First-principles data

compound	symmetry	system	functional	remark	result	experiment
cubic antiperovskite MgCNi3	-	-	GGA-PBE	-	density of states N(E) averaged over approximately EF ± 0.2 eV 0.877 states/eV per atom; ħω_p (directional average) 3.279 eV; orientationally averaged ρλ figure of merit 11.48 10⁻¹⁶ Ω m²	plasma energy 2.11 eV (polycrystal, 300 K, Drude-Lorentz fit to infrared conductivity)
In	P6/mmm	-	GGA-PBEsol	-	density of states N(E) averaged over approximately EF ± 0.2 eV 0.558 states/eV per atom; Fermi velocity averaged over the Fermi surface 13.01 10⁵ m/s; elastic constant C11 67.68 GPa; elastic constant C12 47.76 GPa; elastic constant C13 12.83 GPa; elastic constant C33 94.14 GPa	-
Mo1 N4 Nb1 Ti2	P3m1	uniaxial strain ε = +0.5% along [1-100]	PW91	-	density of states N(E) averaged over approximately EF ± 0.2 eV 0.653 states/eV per atom	-
Al4 As1 Sb3	Cmmm	-	LAK	-	density of states N(E) averaged over approximately EF ± 0.2 eV 0.428 states/eV per atom	-
beta-NiAl	-	-	LAK	-	density of states N(E) averaged over approximately EF ± 0.2 eV 0.433 states/eV per atom; Fermi velocity averaged over the Fermi surface 7.039 10⁵ m/s	-
Ru3 Ta1 W4	P4/mmm	-	WC	-	density of states N(E) averaged over approximately EF ± 0.2 eV 0.905 states/eV per atom	-
1T-TiSe2	P-3m1	+3% biaxial strain parallel to (0001)	DFT-LDA	-	density of states N(E) averaged over approximately EF ± 0.2 eV 0.319 states/eV per atom; Fermi velocity averaged over the Fermi surface 3.557 10⁵ m/s; E_strained − E_unstrained 16.31 meV per atom; ⟨σ∥⟩ (tension positive) 4.233 GPa	-
Ge3 Pt1 Se3 Te1	P4/mmm	uniaxial strain ε = -2% along [110]	r²SCAN	doubtful	density of states N(E) averaged over approximately EF ± 0.2 eV 0.221 states/eV per atom	-
Mo1 Na1 O2	R-3m	-	LDA (VWN)	-	density of states N(E) averaged over approximately EF ± 0.2 eV 0.267 states/eV per atom; Fermi velocity averaged over the Fermi surface 6.512 10⁵ m/s	-
PtGe2	Pnnm	-	AM05	-	density of states N(E) averaged over approximately EF ± 0.2 eV 0.373 states/eV per atom	-
Zr2NbN3	P-3m1	-	r²SCAN	-	density of states N(E) averaged over approximately EF ± 0.2 eV 0.345 states/eV per atom	-
Hf2Ti2CN3	R3m	+2% biaxial strain in the (0001) plane	WC	-	density of states N(E) averaged over approximately EF ± 0.2 eV 0.385 states/eV per atom	-
Ru7Rh3	P-6m2	+4.5% shear strain between [1-100] and [0001]	TPSS	-	density of states N(E) averaged over approximately EF ± 0.2 eV 1.005 states/eV per atom; σ_shear 5.569 GPa	-
As1 Cd2 Cl1	R-3m	-	r²SCAN	-	density of states N(E) averaged over approximately EF ± 0.2 eV 0.178 states/eV per atom; Fermi velocity averaged over the Fermi surface 5.154 10⁵ m/s	-
O6 Pb2 Sn1 Ta1	P4/mmm	at p = 2.5 GPa	GGA-PBE	-	density of states N(E) averaged over approximately EF ± 0.2 eV 0.288 states/eV per atom	-
hexagonal MoP	-	-	GGA-PBE	-	density of states N(E) averaged over approximately EF ± 0.2 eV 0.406 states/eV per atom; Fermi velocity averaged over the Fermi surface 6.004 10⁵ m/s; G_Hill 135.3 GPa; E_Hill 336.5 GPa; elastic constant C11 339.1 GPa; elastic constant C12 119.4 GPa	-
NiAs-type PtSn	P63/mmc	-	GGA-PBEsol	-	density of states N(E) averaged over approximately EF ± 0.2 eV 0.368 states/eV per atom; Fermi velocity averaged over the Fermi surface 9.971 10⁵ m/s	-
Ag1 Bi1 In1	Imm2	uniaxial strain ε = +1% along [010]	PBE+D3(BJ)	-	density of states N(E) averaged over approximately EF ± 0.2 eV 0.433 states/eV per atom; Fermi velocity averaged over the Fermi surface 9.189 10⁵ m/s; uniaxial stress (tension positive) 0.275 GPa	-
Hf1 N3 W2	P-3m1	-	DFT-LDA	-	density of states N(E) averaged over approximately EF ± 0.2 eV 0.391 states/eV per atom	-
rock-salt ScS	-	+2% biaxial strain parallel to (001)	r²SCAN	-	density of states N(E) averaged over approximately EF ± 0.2 eV 0.545 states/eV per atom; Fermi velocity averaged over the Fermi surface 7.076 10⁵ m/s; E_strained − E_unstrained 10.71 meV per atom; ⟨σ∥⟩ (tension positive) 4.807 GPa	-
Al1 Co2 Ru1	Fm-3m	fixed Co2FeAl cell	PW91	-	density of states N(E) averaged over approximately EF ± 0.2 eV 0.787 states/eV per atom; Fermi velocity averaged over the Fermi surface 2.702 10⁵ m/s; spin polarization P close to the Fermi level -25.06 %; max. atomic spin moment ms 1.404 Bohr magnetons	-
Ca2TiNbO6	P4/mmm	on the lattice of Sr2TiNbO6	SCAN	-	density of states N(E) averaged over approximately EF ± 0.2 eV 0.203 states/eV per atom	-
TiTaNbC3	I4mm	-	GGA-PBEsol	-	density of states N(E) averaged over approximately EF ± 0.2 eV 0.326 states/eV per atom; ħω_p (directional average) 6.463 eV; intraband plasma energy for polarisation parallel to the basal plane 6.446 eV; free-carrier plasma energy in the c direction 6.497 eV; orientationally averaged ρλ figure of merit 8.745 10⁻¹⁶ Ω m²; basal-plane resistivity scaling figure of merit (ρ0λ) 8.858 10⁻¹⁶ Ω m²	-
C15 ZrMn2	Fd-3m	-	GGA-PBE	-	density of states N(E) averaged over approximately EF ± 0.2 eV 1.055 states/eV per atom; spin polarization P close to the Fermi level 37.04 %; max. atomic spin moment ms 0.839 Bohr magnetons	-
C3 Hf4 N1	R-3m	+2.4% biaxial strain in (11-20), no Poisson relaxation	GGA-PBEsol	-	density of states N(E) averaged over approximately EF ± 0.2 eV 0.158 states/eV per atom; ⟨σ∥⟩ (tension positive) 13.94 GPa	-
CaCuAlSb2	P3m1	+0.75% biaxial strain in the (0001) plane	vdW-DF-C09	-	density of states N(E) averaged over approximately EF ± 0.2 eV 0.077 states/eV per atom; E_strained − E_unstrained 1.038 meV per atom; ⟨σ∥⟩ (tension positive) 0.866 GPa	-
Au1 Lu1 Os1 Y1	F-43m	-	GGA-PBEsol	-	density of states N(E) averaged over approximately EF ± 0.2 eV 0.481 states/eV per atom; Fermi velocity averaged over the Fermi surface 6.823 10⁵ m/s	-
C1 N1 Nb1 V1	P3m1	+3% biaxial strain in (11-20), no Poisson relaxation	r2SCAN+rVV10	-	density of states N(E) averaged over approximately EF ± 0.2 eV 0.540 states/eV per atom; Fermi velocity averaged over the Fermi surface 3.256 10⁵ m/s	-
hexagonal Sb2Te	-	-0.5% biaxial strain parallel to (0001)	r2SCAN+rVV10	doubtful	density of states N(E) averaged over approximately EF ± 0.2 eV 0.096 states/eV per atom	-
Co2 Ga5 Ru3	R-3m	+3% biaxial strain in (0001), no Poisson relaxation	GGA-PBE	doubtful	density of states N(E) averaged over approximately EF ± 0.2 eV 0.639 states/eV per atom	-
TaSnS4	P-6m2	-	DFT-LDA	-	density of states N(E) averaged over approximately EF ± 0.2 eV 0.482 states/eV per atom	-
Ag1 Gd1 Ge1	P-62m	-0.8% biaxial strain parallel to (0001)	DFT-LDA	-	density of states N(E) averaged over approximately EF ± 0.2 eV 0.181 states/eV per atom; spin polarization P close to the Fermi level -16.90 %; max. atomic spin moment ms 6.934 Bohr magnetons	-